DFT results

Formula & Space group & Functional & Result & observed \\
\hline
orthorhombic MgIn$_{2}$SiP$_{4}$ & Pmn2$_{1}$ & r2SCAN & ρ 3.62 g/cm3; energy above the convex hull of competing phases 3 meV per atom; atomization energy per atom 3.54 eV/atom & - \\
VCl3 & Pmmn & r2SCAN+rVV10 & volume 23.4 Å^3/atom & VCl3 (R-3): volume 22.62 Å³/atom (diffraction) \\
orthorhombic EuPdPt & Cmcm & r2SCAN & bulk modulus B 122 GPa & - \\
orthorhombic La$_{2}$MoO$_{6}$ & Ccce & r2SCAN & ρ 5.78 g/cm3; energy above the convex hull of competing phases -66 meV per atom; atomization energy per atom 6.57 eV/atom & - \\
Sc2TiAlGe & P4mm & PBE & magnetic moment 0.00 μ_B/atom & - \\
rhombohedral Li$_{6}$BN$_{3}$ & R-3c & PBE & ΔH$_{f}$ -0.59 eV/atom & - \\
trigonal Nb$_{4}$BC$_{4}$ & P3m1 & r2SCAN & volume 10.5 Å^3/atom & - \\
monoclinic Na$_{10}$Fe$_{2}$O$_{7}$ & Cm & r2SCAN & volume 16.6 Å^3/atom & - \\
triclinic NaMnFeO$_{4}$ & P-1 & r2SCAN+U & computed direct band gap 2.64 eV & - \\
monoclinic FeAl$_{3}$O$_{6}$ & Pc & r2SCAN+U & ρ 4.34 g/cm3 & - \\
monoclinic lutetium tantalate (LuTaO$_{4}$) & P2/c & HSE06 & volume 12.4 Å^3/atom & volume 11.92 Å³/atom (diffraction) \\
tetragonal Li$_{5}$Ni$_{2}$O$_{2}$F$_{5}$ & I4/mmm & r2SCAN+U & ΔH$_{f}$ -2.59 eV/atom & - \\